DFT results

| Compound | Space group | Case | Functional | Remark | Result | experiment |
|---|---|---|---|---|---|---|
| BaYAgS$_2$Se | Cmcm, #63 | - | r2SCAN+D3(BJ)-ATM | - | mean electronic relative permittivity 5.943; long-wavelength refractive index (mean over directions) 2.438 | - |
| ScInN2 | R3m | - | r²SCAN | doubtful | mean electronic relative permittivity 6.615; long-wavelength refractive index (mean over directions) 2.572 | - |
| Ca2Ge2Te3Se | Pm | - | GGA-PBEsol | - | mean electronic relative permittivity 13.00; long-wavelength refractive index (mean over directions) 3.605 | - |
| half-Heusler LiZnAs | F-43m | - | GGA-PBEsol | doubtful | mean electronic relative permittivity 12.66; long-wavelength refractive index (mean over directions) 3.558 | - |
| AgBC$_4$P$_2$N$_2$ | Cmm2, #35 | - | AM05 | - | mean electronic relative permittivity 3.099; long-wavelength refractive index (mean over directions) 1.760 | - |
| Cs2Na2Mg4SbAs3 | I4mm | -1.2% biaxial strain in the (001) plane | GGA-PBEsol | doubtful | mean electronic relative permittivity 7.543; long-wavelength refractive index (mean over directions) 2.746 | - |
| Hg2SiSe3S | P1 | - | GGA-PBEsol | doubtful | mean electronic relative permittivity 9.546; long-wavelength refractive index (mean over directions) 3.090 | - |
| Sr$_2$SbBr | R$\bar{3}$m, #166 | - | GGA-PBEsol | doubtful | mean electronic relative permittivity 6.983; long-wavelength refractive index (mean over directions) 2.643 | - |
| Ba$_2$LaTaS$_6$ (barium lanthanum tantalum sulfide) | R$\bar{3}$, #148 | - | GGA-PBEsol | doubtful | mean electronic relative permittivity 8.729; long-wavelength refractive index (mean over directions) 2.954 | - |
| CaIn2S3O | Cm | - | r2SCAN+D3(BJ)-ATM | - | mean electronic relative permittivity 5.253; long-wavelength refractive index (mean over directions) 2.292 | - |
| FrRb2I2Br | Cm | - | r²SCAN | - | mean electronic relative permittivity 2.615; long-wavelength refractive index (mean over directions) 1.617 | - |
| ordered CuIn$_{0.5}$Al$_{0.5}$O$_2$ | C2/m, #12 | - | GGA-PBEsol | doubtful | mean electronic relative permittivity 5.493; long-wavelength refractive index (mean over directions) 2.344 | - |
| Zn$_2$CdS$_2$Se | Cmc2$_1$, #36 | - | r²SCAN | - | mean electronic relative permittivity 5.747; long-wavelength refractive index (mean over directions) 2.397 | - |
| rutile TiO2 | P42/mnm | - | r²SCAN | - | mean electronic relative permittivity 6.997; long-wavelength refractive index (mean over directions) 2.645; birefringence (extraordinary less ordinary index) 0.229 | electronic permittivity 6.34 (average over crystal directions), refractive index 2.903 (rutile, at 589 nm, higher of two principal indices), size of the birefringence 0.287 (rutile, mean value) |
| ordered In$_{0.25}$Ga$_{0.25}$Al$_{0.5}$Sb | P$\bar{4}$m2, #115 | - | EV93 | doubtful | mean electronic relative permittivity 13.15; long-wavelength refractive index (mean over directions) 3.627 | - |
| Ba$_2$Al$_2$O$_5$ (barium aluminum oxide) | I$\bar{4}$2m, #121 | - | r2SCAN+D3(BJ) | - | mean electronic relative permittivity 3.581; long-wavelength refractive index (mean over directions) 1.892; birefringence (extraordinary less ordinary index) 0.002 | - |
| ordered AlAs$_{0.25}$Sb$_{0.75}$ | Pmm2, #25 | - | GGA-PBEsol | doubtful | mean electronic relative permittivity 11.55; long-wavelength refractive index (mean over directions) 3.398 | - |
| Ga$_2$SiSe | I$\bar{4}$2d, #122 | - | GGA-PBEsol | doubtful | mean electronic relative permittivity 13.24; long-wavelength refractive index (mean over directions) 3.639 | - |
| Tl3TaS4 | I-43m | - | EV93 | - | mean electronic relative permittivity 5.820; long-wavelength refractive index (mean over directions) 2.412; birefringence (extraordinary less ordinary index) 0.000 | - |
| BaSrAsI | R3m | - | GGA-PBEsol | doubtful | mean electronic relative permittivity 6.398; long-wavelength refractive index (mean over directions) 2.529 | - |
| Cs$_2$CaCl$_2$I$_2$ | I4/mmm, #139 | +3% [100] uniaxial strain | DFT-LDA | - | mean electronic relative permittivity 3.030; long-wavelength refractive index (mean over directions) 1.741 | - |
| PbLu$_2$O$_4$ (lead lutetium oxide) | Cmcm, #63 | - | GGA-PBEsol | - | mean electronic relative permittivity 5.568; long-wavelength refractive index (mean over directions) 2.360 | - |
| strontium indate (SrIn$_2$O$_4$) | Pnma, #62 | (001) plane strained biaxially by -1.6% | r2SCAN+D3(BJ) | - | mean electronic relative permittivity 4.152; long-wavelength refractive index (mean over directions) 2.038 | - |
| BaPbWO$_6$ (barium lead tungsten oxide) | P312, #149 | at p = 6 GPa | DFT-LDA | - | mean electronic relative permittivity 5.140; long-wavelength refractive index (mean over directions) 2.267 | - |